Simulation summary

[r²SCAN] monoclinic AgBiS2 [#15]: formation energy per atom = -0.32 eV/atom [expt.: AgBiS2 (phase not stated): formation enthalpy = -118.6 kJ/mol (298 K, EMF)]
[r²SCAN] La2Zr2O7 [Fd-3m]: formation energy per atom = -3.80 eV/atom [expt.: formation enthalpy = -4102 kJ/mol (powder, 298 K, high-temperature oxide melt drop solution calorimetry)]
[r²SCAN] tetragonal Nb2MoGe [#131]: formation energy per atom = -0.33 eV/atom
[r²SCAN+rVV10] PdTeSe [Cc]: formation energy per atom = -0.34 eV/atom
[r²SCAN+rVV10] hexagonal Ca3AsN [#194]: formation energy per atom = -1.22 eV/atom
[r²SCAN] cubic LaYSn6 [#225]: formation energy per atom = -0.47 eV/atom
[r²SCAN] orthorhombic NaLi4CuN2 [#71]: formation energy per atom = -0.32 eV/atom
[r²SCAN+U] quadruple perovskite CaCu3Mn4O12 [Im-3]: formation energy per atom = -1.73 eV/atom
[r²SCAN] rhombohedral SrTeO3 [#161]: formation energy per atom = -2.02 eV/atom
[r²SCAN+rVV10] KI3Cl2 [C2]: formation energy per atom = -0.85 eV/atom
[r²SCAN] orthorhombic Sc6Pb5 [#72]: formation energy per atom = -0.57 eV/atom
[B3LYP] triclinic PbPd(CO3)2 [#2]: formation energy per atom = -1.24 eV/atom
[PBEsol] monoclinic CsPdPb [#11]: formation energy per atom = -0.26 eV/atom
[r²SCAN] PdBe4Zn [F-43m]: formation energy per atom = -0.32 eV/atom
[r²SCAN+rVV10] tetragonal BaPd2Bi2 [#129]: formation energy per atom = -0.70 eV/atom
[HSE06+D3] Cu9Ga13S24 [P-4]: formation energy per atom = -0.74 eV/atom
[r²SCAN+rVV10] orthorhombic Na2CaMgSb2 [#26]: formation energy per atom = -0.83 eV/atom
[r²SCAN] tetragonal Mg2HgIn [#139]: formation energy per atom = -0.16 eV/atom
[r²SCAN] Fe3Rh [Fm-3m]: formation energy per atom = -0.14 eV/atom
[r²SCAN] tetragonal Cs2MgSiO4 [#82]: formation energy per atom = -2.64 eV/atom
[r²SCAN] cubic Zr2MoPd [#225]: formation energy per atom = -0.35 eV/atom
[r²SCAN] cubic Li2TlIn [#225]: formation energy per atom = -0.29 eV/atom
[r²SCAN+rVV10] orthorhombic CsNaPdP2 [#63]: formation energy per atom = -0.55 eV/atom
[r²SCAN] tetragonal MgTcAs [#129]: formation energy per atom = -0.33 eV/atom